double perovskite IrCeSr₂O₆(010) slab, 8.8 Å thin film
functional: DFT (PBEsol)
electron work function: 4.06 eV

FeCo4Pt5 (Pmmm), (110) surface, 8.6 Å film
functional: r2SCAN meta-GGA
DOS near E_F (about ±0.2 eV): 0.706 states/eV per atom
spin polarisation in the vicinity of the Fermi level: -51.45 %
largest local spin magnetic moment μ_spin: 3.479 Bohr magnetons

VRuAg2 (P4/nmm), (100) surface, 8.8 Å film
functional: SCAN+rVV10
DOS near E_F (about ±0.2 eV): 0.455 states/eV per atom

AgIn5S4Se4 (P-42m), N substituting for Se, 1 in 8
functional: HISS
computed largest E_g near the Fermi energy: 1.422 eV
computed highest occupied to lowest unoccupied eigenvalue gap: 1.422 eV
net spin magnetic moment per cell: 1 Bohr magnetons
largest local spin magnetic moment μ_spin: 0.789 Bohr magnetons

scandium gallium aluminum nitride (Sc₂GaAlN₄) (C2/m), (010) facet, 4.6 Å thin film
functional: HSE06 hybrid DFT
computed minimum direct band gap: 1.570 eV

CaY2Au2AgIn3 (Imm2)
functional: PET-MAD-S 1.6 (machine-learned potential)
B_0: 68 GPa

Zr₅Si₃N (P3̄1m), neutral missing Zr atom (v_Zr) (17-fold site), 54-atom simulation cell, with respect to the elemental phases
functional: r2SCAN+SOC
remark: doubtful: it includes the strain energy of another functional's geometry
ΔE_f: 4.52 eV

VGe2 (P6222), (11-20) surface, 8.7 Å film
functional: HSE06 hybrid DFT
remark: doubtful
DOS near E_F (about ±0.2 eV): 0.272 states/eV per atom

strontium lanthanum aluminum oxide (SrLa₂AlO) (P4/mmm), neutral missing La atom (v_La), 30-atom simulation cell
functional: DFT (PBEsol)
DOS near E_F (about ±0.4 eV): 0.621 states/eV per atom

AgBC4N4 (P-43m), Cl substituting for Ag, 1 in 4
functional: DD-r2SCANH
computed largest E_g near the Fermi energy: 6.916 eV
computed highest occupied to lowest unoccupied eigenvalue gap: 6.916 eV

potassium scandium indium bromide (KScIn₂Br₆) (R3)
functional: DSH
computed largest E_g near the Fermi energy: 4.389 eV
computed highest occupied to lowest unoccupied eigenvalue gap: 4.389 eV

Mg2Cd3STe4 (Cm), (010) surface, 9.0 Å film
functional: HSE06 hybrid DFT
IP: 6.10 eV

lanthanum yttrium arsenide (LaY₃As₄) (Cmmm)
functional: r2SCAN meta-GGA
unit cell dimension a: 8.377 angstrom
b-axis length: 11.84 angstrom
unit-cell parameter c: 4.189 angstrom

Ta₂CSb₂ (R3̄m)
functional: rVV10
volume: 20.3 Å^3/atom

Cu2ZnSiS4 (Pmn21), Ga substituting for Si, 1 in 4
functional: BEEF-vdW
remark: doubtful: it includes the strain energy of another functional's geometry
ΔE_sub: 0.19 eV

Ag2TlAsS4 (I222), (010) surface, 6.8 Å film
functional: WC
electron affinity χ: 3.73 eV

Cd2ZnSe3 (P3m1), (11-20) surface, 6.3 Å film
functional: HSE06 hybrid DFT
IP: 6.22 eV

platinum palladium silicide (PtPdSi) (Pnma), neutral Pd-on-Pt antisite (Pd_Pt), 24-atom simulation cell
functional: rMS-RPBEl
DOS near E_F (about ±0.4 eV): 0.183 states/eV per atom

Fr5AuBr4 (I4/mmm), (100) surface, 5.2 Å film
functional: HSE06 hybrid DFT
electron affinity χ: 1.37 eV

spinel V₂MgO₄
functional: SCAN
remark: not the ground state
DOS near E_F (about ±0.4 eV): 0.513 states/eV per atom
spin polarisation in the vicinity of the Fermi level: 99.84 %
largest local spin magnetic moment μ_spin: 1.834 Bohr magnetons
measured: ordered moment 0.47 μB (for V, the component along c, at a low temperature, by neutron diffraction, on a single crystal)

intermetallic CoPtAl₂ (P4/mmm)
functional: DFT (PBEsol)
DOS near E_F (about ±0.4 eV): 0.405 states/eV per atom
Voigt–Reuss–Hill shear modulus: 100.6 GPa
E_VRH: 258.2 GPa
isotropic Poisson ratio (VRH): 0.283
longitudinal wave velocity of the polycrystalline aggregate: 5.785 km/s
speed of sound (shear waves, polycrystal): 3.182 km/s

MgGa2SiN4 (I-42m), In substituting for Ga, 1 in 10
functional: HSE06 hybrid DFT
computed largest E_g near the Fermi energy: 3.978 eV
computed highest occupied to lowest unoccupied eigenvalue gap: 3.978 eV

Y4GeSnSe2 (I-4m2), neutral Ge vacancy, 32-atom cell, from the pure elements
functional: PET-OMat-S (machine-learned potential)
ΔE_f: 2.46 eV

intermetallic FePd₂Au (P4/mmm), neutral O in an interstitial position (Oᵢ), 32-atom simulation cell
functional: r2SCAN meta-GGA
DOS near E_F (about ±0.4 eV): 0.581 states/eV per atom
spin polarisation in the vicinity of the Fermi level: -56.97 %
net spin magnetic moment per cell: 30.9 Bohr magnetons
largest local spin magnetic moment μ_spin: 3.305 Bohr magnetons